Computed values

With MACE-MPA-0 (machine-learned potential), we obtain for SrCu2O3 in Pmmn a volume per atom of 13.7 Å3/atom.
With r2SCAN meta-GGA, we obtain for InAlGa₂Sb₄ in Pmm2 a formation energy of -0.23 eV/atom.
Calculations on Hg₃BiSbS₂Cl₈ in Cm with r2SCAN+D3(BJ) yield a bulk modulus B of 29 GPa.
Calculations on FeCoNi in P2/m with vdW-DF yield a net magnetic moment μ of 1.66 μB per atom. As measured, Fe0.333Co0.333Ni0.333 (alloy, Fm-3m) has a saturation moment per atom of 1.702 μB (5 K, SQUID magnetometry).
With PET-OMat-S (machine-learned potential), we obtain for Zr-site Hf (HfZr) in ZrTi₃N₄ in Pm3̄m (substituted fraction x = 1/4) a substitution energy of -0.32 eV.
With DFT-LDA, we obtain for a neutral Sb vacancy (site 3 of 4) in Ga3Al2AsSb4 in Cm (30-atom cell) (remark: doubtful) an electronic density of states near the Fermi level (within about 0.4 eV) of 0.163 states/eV per atom.
With r2SCAN+rVV10, we obtain for Cl substituting for Se in Pt2S2SeTe in P3m1 (1 in 4) an electronic density of states near the Fermi level (within about 0.4 eV) of 0.291 states/eV per atom.
Calculations on Ge-site Ga (GaGe) in CeCu₂Ge₂ in I4/mmm (substituted fraction x = 1/10) with DFT (PBE) yield a net spin magnetization integrated over the cell of 2.897 μB and a largest on-site spin moment of 0.576 μB.
With PET-OMat-S (machine-learned potential), we obtain for Fe₂Co₂Ni in C2/m a volume per atom of 11.2 Å3/atom.
Calculations on Nb₄As₃P in Cm with r2SCAN meta-GGA yield a lattice parameter a of 12.17 Å, a lattice parameter b of 3.436 Å and a c-axis lattice parameter of 6.846 Å.
With DFT (PBE), we obtain for the SnSiGe₂(112̄0) surface in R3m (8.4 Å film with H-terminated surfaces) an ionization energy of 4.58 eV.
With DFT (PBE), we obtain for the HfZr₃O₈(010) surface in Immm (slab thickness = 6.9 Å) a specific surface energy of 0.67 J/m2.